Simulation summary

| Formula | Space group | System | Method | Remark | Result | experiment |
|---|---|---|---|---|---|---|
| ZrHgCu₂S₂Te₂ | C2, #5 | -2.25% uniaxial deformation along [001] | DFT (PBEsol) | - | atomic volume 25 Å^3/atom | - |
| lanthanum lutetium oxide (LaLuO₃) | P2/c, #13 | - | HISS | - | calculated smallest valence-to-conduction band gap at the same k-point 6.104 eV | LaLuO3 (Pnma): optical gap = 5.6 eV (at an unstated temperature, on a single crystal) |
| MnNa₂F₆ | C2/m, #12 | keeping the Ag₂MnF₆ lattice | DFT (r2SCAN) | - | maximum local spin moment 2.532 Bohr magnetons | - |
| YbNaCs₂Cl₆ | Fm3̄m, #225 | (001) in-plane biaxial strain of -1.2% | rSCAN | - | me* 1.24 m_0 | - |
| COSe | R3m, #160 | - | HSE06+D3(BJ) | - | E_f -0.3 eV per atom | - |
| Al₆InP₇ | R3m, #160 | -2% uniaxial deformation along [112̄0] | hybrid DFT (HSE06) | - | calculated Eg 1.5 eV | - |
| In₂CaSiO₆ | Cc, #9 | under 6 GPa pressure | DFT (r2SCAN) | - | me* 0.37 m_0 | - |
| Mo₄Hf₃ | I4/mmm, #139 | - | PET-MAD-S 1.6 (machine-learned potential) | - | lowest zone-center optical phonon frequency (negative if imaginary) 58.45 1/cm | - |
| TiVN2 | R-3m | -2.25% biaxial strain in the (0001) plane, other dimensions held | PET-OMat-S (machine-learned potential) | - | E_strain 19.10 meV atom⁻¹; average of the two in-plane principal stresses (tension taken as positive) -15.60 GPa | - |
| β-molybdenum digermanide | - | (100) in-plane biaxial strain of -2.4% | DFT (PBEsol) | - | atomic volume 14 Å^3/atom | unstrained MoGe2 (Pnma): volume = 15.65 Å³/atom (diffraction) |
| NaAcPb2S4 | F222 | - | PET-OMat-S+D3(BJ) (machine-learned potential) | - | configurational energy (I4/mmm ordering taken as zero) 19.50 meV atom⁻¹ | - |
| Cr₃MnTe₄ | P4̄2m, #111 | - | DFT (PBEsol) | - | average DOS within approximately ±0.2 eV of the Fermi level 0.974 states/eV per atom; spin polarisation near the Fermi level 18.95 %; maximum local spin moment 3.344 Bohr magnetons; element-resolved orbital moment for the most magnetic element 0.034 Bohr magnetons | - |
| LiCuBi2Se4 | P2/m | - | DFT (r2SCAN) | - | atomic volume 23 Å^3/atom | - |
| GeSe | P63/mmc | - | DFT-LDA | - | atomic volume 21 Å^3/atom | GeSe (Pnma): volume = 22.91 Å³/atom (diffraction) |
| AlCu₄Ag₂ | R3m, #160 | - | EAM (force field) | - | GH 30.07 GPa; E_VRH 82.72 GPa; elastic stiffness c11 156.9 GPa; elastic stiffness c12 87.55 GPa; elastic stiffness c13 82.27 GPa; elastic stiffness c33 180.6 GPa | - |
| CrMnTiO₆ | P312, #149 | +3.6% [0001]/[11̄00] shear strain | DFT (PBEsol) | not the ground state | average DOS within approximately ±0.2 eV of the Fermi level 0.422 states/eV per atom; spin polarisation near the Fermi level 99.88 %; maximum local spin moment 2.633 Bohr magnetons; E_strain 5.631 meV atom⁻¹; shear stress 5.239 GPa | - |
| Cu₆Ir | C2/m, #12 | - | DFT (PBEsol) | - | average of the 12 shortest interatomic distances from the Ir site 2.585 Å | - |
| In₇N₂PAs₄ | Imm2, #44 | - | PET-OMAD-S+D3(BJ) (machine-learned potential) | - | lowest zone-center optical phonon frequency (negative if imaginary) 31.26 1/cm | - |
| C₆H₃F₃ | C2/c, #15 | under 3 GPa pressure | HSE06+D3(BJ) | doubtful | hole conductivity effective mass (directional harmonic mean) 5.002 m_0 | - |
| Pt₂MoSe₅Te | P3m1, #156 | - | r²SCAN+rVV10 | - | atomic volume 22 Å^3/atom | - |
| Al3BNP3 | Cm | -1% biaxial strain in the (010) plane | revM06 | - | calculated Eg 2.5 eV | - |
| ordered Ga₀.₆Al₀.₄P₀.₄Sb₀.₆ | I4̄m2, #119 | - | DFT (PBEsol) | - | bulk modulus B0 63 GPa | - |
| Ag₂GeSSe₂ | Cmc2₁, #36 | - | PET-OMAD-S (machine-learned potential) | - | lowest zone-center optical phonon frequency (negative if imaginary) 28.16 1/cm | - |
| FeTa₃ | Pm3̄n, #223 | - | PBEsol+DMFT | - | largest paramagnetic-state d-shell local moment at long times 0.280 Bohr magnetons; highest instantaneous on-site magnetic moment of the d electrons 1.889 Bohr magnetons; quasi-particle mass in units of the bare band mass 1.200 | - |
| ordered Mg₀.₂Cd₀.₄Zn₀.₄O | I4̄m2, #119 | (001) in-plane biaxial strain of +1.6% | DFT (r2SCAN) | - | lattice parameter a 3.398 Å; length of lattice vector c 23.57 Å; density 5.612 g/cm3; mean distance to the closest neighbouring atom 2.030 Å; shortest center-to-vertex distance in the Cd coordination polyhedron 2.198 Å; longest Cd–neighbour distance in the first coordination sphere 2.200 Å | - |
| CrHf₃N₄ | R3̄m, #166 | - | DFT (PBEsol) | - | E_f -1.6 eV per atom | - |
| CdHg3Zn4Se8 | P3m1 | - | GW (G0W0 from r²SCAN) | - | calculated smallest valence-to-conduction band gap at the same k-point 0.519 eV | - |
| KBiSTe | P21/m | - | DFT (r2SCAN) | - | atomic volume 32 Å^3/atom | - |
| AgCs₂SbF₆ | Fm3̄m, #225 | keeping the Cs₂KSbF₆ lattice | DFT (PBEsol) | - | onset of the high-absorption region (α ≥ 10/μm) 2.792 eV; reflectance (589 nm) 10.71 %; index of refraction at 589 nm 1.973; k at 589 nm 0.000; index of refraction at 193 nm 1.620; k at 193 nm 0.215 | - |
| Au₆Ta₇ | R3̄m, #166 | - | PET-OMAD-S (machine-learned potential) | - | GH 39.71 GPa; E_VRH 112.2 GPa; elastic stiffness c11 283.9 GPa; elastic stiffness c12 192.6 GPa; elastic stiffness c13 163.6 GPa; elastic stiffness c33 320.9 GPa | - |
| Ti3NbO8 | Cmmm | - | hybrid DFT (HSE06) | - | magnetic moment per atom 0.1 μB/atom | - |
| AlAgRu₃Ta₃ | Pmm2, #25 | keeping the Mo₃Ru₃AgAl lattice | DFT (PBEsol) | - | θD from elastic constants 367.5 K | - |